Compound & Symmetry & Case & Theory & Result & experiment \\
\hline
InAlO3 & R3 & - & GGA-PBE & highest zone-centre vibration of the computed cell 671.6 cm⁻¹; energy relative to the R32 order with 75% unlike pairs 2.334 meV/atom & - \\
PbSnF4 & C2221 & +2% biaxial strain in the (010) plane & r²SCAN & volume 18.2 Å³/atom & - \\
CdHgS2 & P-4m2 & - & GGA-PBE & bulk modulus 52 GPa & - \\
Bi2Sb2Se3Te3 & R3m & -2% uniaxial strain parallel to [1-100] & PBE+D3(BJ) & energy relative to the unstrained cell 2.195 meV/atom; uniaxial stress, positive in tension -1.167 GPa & - \\
2H-SiC & - & - & GGA-PBEsol & mean electron mass 0.35 m_e & SiC (α, wurtzite, P63mc): electron mass = 0.6 m_e \\
PtNi3PbSi & P3m1 & - & TPSS & density of states within about 0.4 eV of the Fermi level 0.582 states/eV per atom & - \\
Na2ZnSnO4 & P1 & - & mBJ & mean electron mass 0.49 m_e & - \\
Cs2SnGeBr6 & P4/m & +1.6% isotropic strain within the (100) plane & GGA-PBE & theoretical smallest direct gap 0.326 eV & unstrained Cs2SnGeBr6 (alloy, Pm-3m): band gap = 1.9 eV (diffuse reflectance) \\
In8SeSTe6 & Cmm2 & +1% uniaxial strain parallel to [001] & PBE0 & theoretical band gap 1.15 eV & - \\
Si3Ge5 & Cm & +0.5% isotropic strain within the (001) plane & GW (G₀W₀@PBE) & theoretical smallest direct gap 0.704 eV & - \\
ZrSSe & - & sheet & HSE & theoretical band gap 1.32 eV & - \\
BiOF & R-3m & -1.2% biaxial strain in the (0001) plane & GGA-PBEsol & energy relative to the unstrained cell 2.642 meV/atom; mean in-plane stress, positive in tension -2.046 GPa & - \\
Nb4Ir3P8 & P-4m2 & - & GGA-PBE & density of states within about 0.4 eV of the Fermi level 0.443 states/eV per atom & - \\
Si2GeO6 & C2 & - & GGA-PBE & shortest distance from O to its first shell of neighbours 1.627 Å; longest distance from O to its first shell of neighbours 1.756 Å & - \\
EuScAl8 & C2/m & -2.25% uniaxial strain along [010] & GGA-PBEsol & net moment 0.69 μB/atom & - \\
Ga3AlP4 & Amm2 & -1% isotropic strain within the (001) plane & GFN1-xTB (tight binding) & energy relative to the unstrained cell 1.503 meV/atom; mean in-plane stress, positive in tension -1.097 GPa & - \\